First-principles data

When ZrSnSi2Se6 in Pc is calculated with r2SCAN+rVV10, the calculated electronic band gap is 1.24 eV.
We ran DFT (r2SCAN) on La<sub>8</sub>Pt<sub>3</sub>Te<sub>5</sub> in R-3m, no. 166 and found that its calculated electronic band gap is 0.00 eV.
We ran hybrid DFT (HSE06) on KYTe<sub>2</sub> in R-3m, no. 166 and found that its calculated electronic band gap is 2.03 eV.
When NbON in Pbca is calculated with DD-RSH-CAM with spin-orbit coupling, the calculated electronic band gap is 2.75 eV. As measured, NbON (P21/c) has a band gap of 2.1 eV (film).